DFT results

GGA-PBE run on Be₃Ir₂Rh₂B (Cmmm) finished: volume = 10.6 Å³ per atom
GGA-PBE run on sulfamide (O2N2H4S) (Fdd2) finished: volume = 10.8 Å³ per atom
GGA-PBE run on HgNi₄Ce (F4̄3m) finished: volume = 14.9 Å³ per atom
r²SCAN run on NbTl7Se2 (P-6m2) finished: volume = 27.9 Å³ per atom
GGA-PBE run on K₃CO₃F (R3̄c) finished: volume = 17.1 Å³ per atom [lab value: volume = 16.27 Å³/atom (diffraction)]
GGA-PBE run on Ga₂MgTe₄ (I4̄) finished: volume = 33.4 Å³ per atom
GGA-PBE run on AuK (F4̄3m) finished: volume = 55.3 Å³ per atom
r²SCAN run on Be₁₂Mo (I4/mmm) finished: volume = 8.4 Å³ per atom
r²SCAN+rVV10 run on BiAuK₂Cs₂ (Pmn2₁) finished: volume = 41.0 Å³ per atom
r²SCAN run on Y5Ir6Ga6 (Im-3m), no spin finished: volume = 18.8 Å³ per atom
r²SCAN+U+rVV10 run on NiLiO₂ (P1̄) finished: volume = 8.2 Å³ per atom
r²SCAN run on AcSI (R-3m) finished: volume = 39.9 Å³ per atom
r²SCAN+rVV10 run on CdSi₄P₄Cl₂ (P6₃mc) finished: volume = 21.6 Å³ per atom
r²SCAN run on V2WRh9 (R-3m) finished: volume = 13.7 Å³ per atom
GGA-PBE run on LiBeTaO4 (I-4) finished: volume = 12.5 Å³ per atom
r²SCAN+U run on βII-VLi₃O₄ finished: volume = 10.5 Å³ per atom [lab value: volume = 10.65 Å³/atom (diffraction)]